First-principles data

compound; symmetry; system; experiment; theory; remark; result
rhombohedral HfNb₄C₅; R3̄m, rhombohedral; -; -; r2SCAN meta-GGA; doubtful: it includes the strain energy of another functional's geometry; E_form -0.8 eV per atom
tetragonal Ga₃Al; I4/mmm, tetragonal; under 16 GPa; -; DFT (PBE); -; (V − V_0)/V_0 -16.80 %
cubic YZn₃; Fm3̄m, cubic; under 3 GPa; -; r2SCAN meta-GGA; -; "unit cell dimension a 6.485 angstrom; ρ_calc 6.941 g/cc; average nearest-neighbor distance 2.808 angstrom; mean Zn-site bond distance (CN = 8) 2.808 angstrom"
rhombohedral Rb₄Au₇Sn₂; R3̄m, rhombohedral; uniaxial [0001] strain of -0.75%; -; r2SCAN+D3(BJ); -; electronic DOS in a window of about ±0.4 eV centered on the Fermi energy 0.250 states/eV per atom
WMoSe₃Te; -; free-standing 2D crystal; -; DFT (PBEsol); doubtful; ionisation energy 5.3 eV
Ca3Ag3AsP2; P-62c; -; -; r2SCAN+D3(BJ)-ATM; -; E_form -0.9 eV per atom
TiNiSi2; P4/mmm; -1.5% biaxial strain in the (001) plane; -; PET-OMat-S (machine-learned potential); without LO-TO splitting; highest optical phonon frequency at Γ 395 cm^-1
monoclinic MnSe₂O₆; P2₁/c, monoclinic; uniaxial [001] strain of +3%; -; WC; -; maximum spin magnetic moment on a single atom 2.617 μB
TiSi2O6; C2; -; -; DFT (PBE); doubtful; theoretical energy gap 4.2 eV
δ′-NbN; -; optimized from the NiAs prototype; "NbN (hexagonal epsilon-NbN, P63/mmc): shear modulus 200.5 GPa (ceramic, 300 K, ultrasonic interferometry); NbN (hexagonal): Young's modulus 480 GPa"; PET-OMat-S (machine-learned potential); -; "Hill-averaged shear modulus G_H 178.2 GPa; Hill-averaged Young's modulus 445.9 GPa; elastic stiffness constant C11 477.2 GPa; elastic stiffness constant C12 193.8 GPa; elastic stiffness constant C13 170.9 GPa; elastic stiffness constant C33 694.5 GPa"
monoclinic Fe₃Se₄; C2/m, monoclinic; biaxial ε_∥ = +0.8%, (010) plane; unstrained Fe3Se4 (monoclinic Cr3S4 type, C2/m): ordered moment 2.27 μB (powder, for Fe, 4.2 K, neutron diffraction); DFT (PBEsol); -; "electronic DOS in a window of about ±0.2 eV centered on the Fermi energy 0.882 states/eV per atom; spin polarization near E_F -34.01 %; maximum spin magnetic moment on a single atom 1.590 μB"
trigonal InGa₂Al₃N₆; P3m1, trigonal; -; -; DFT (PBEsol); -; "unit cell dimension a 3.199 angstrom; c-axis lattice parameter 15.64 angstrom; ρ_calc 5.022 g/cc; average nearest-neighbor distance 1.926 angstrom; shortest Al–neighbor distance in the first coordination shell 1.892 angstrom; first-shell Al bond distance (max.) 1.934 angstrom"
hexagonal CrHI; P6₃/mmc, hexagonal; -; -; DFT (PBEsol); -; net spin moment 1.3 Bohr magnetons per atom
L12 MnNi₃; -; biaxial ε_∥ = -0.75%, (001) plane; -; MEAM (force field); -; "strain-induced change in total energy 0.851 meV atom⁻¹; mean in-plane normal stress in the tension-positive convention -1.630 GPa"
rhombohedral InGaAl₂O₆; R3, rhombohedral; biaxial ε_∥ = +1%, (0001) plane; -; DFT (PBE); -; "unit cell dimension a 5.134 angstrom; c-axis lattice parameter 13.49 angstrom; ρ_calc 5.412 g/cc; average nearest-neighbor distance 1.949 angstrom; shortest In–neighbor distance in the first coordination shell 2.109 angstrom; first-shell In bond distance (max.) 2.298 angstrom"
dhcp Al; -; biaxial ε_∥ = +3%, (0001) plane; -; PET-OMat-S (machine-learned potential); -; lowest zone-center optical phonon frequency (negative if imaginary) 85.30 cm^-1